DFT results

Q: What does HSE06+D3 give for NbSeO4 in Pnma, no. 62?
A: The net magnetization is 0.00 μB/atom.

Task: estimate the DFT (r2SCAN) result for ordered HfZrMn3In0.5Ga0.5 in P-3m1, no. 164.
Answer: net magnetization 0.00 μB/atom

As measured, Fe1.5Co1.5Si (alloy, Fm-3m) has a saturation moment per atom of 1.405 μB (1.8 K, SQUID magnetometry).
Task: estimate the DFT (r2SCAN) result for Fe3Co3Si2 (iron cobalt silicide) in R3m, no. 160.
Answer: net magnetization 1.38 μB/atom

Task: estimate the r2SCAN+U result for CoIrO3 (cobalt iridium oxide) in P-421m, no. 113.
Answer: net magnetization 0.02 μB/atom

Task: estimate the DFT (r2SCAN) result for Cu3GaO6 (copper gallium oxide) in C2/m, no. 12.
Answer: net magnetization 0.00 μB/atom

Q: What does DFT (r2SCAN) give for K4CdP2 in R-3m?
A: The net magnetization is 0.00 μB/atom.

Q: What does DFT (r2SCAN) give for Mn2PtAl in P63/mmc?
A: The net magnetization is 1.19 μB/atom.

Task: estimate the r2SCAN+rVV10 result for MnRh3Sb4 in Pmc21.
Answer: net magnetization 0.00 μB/atom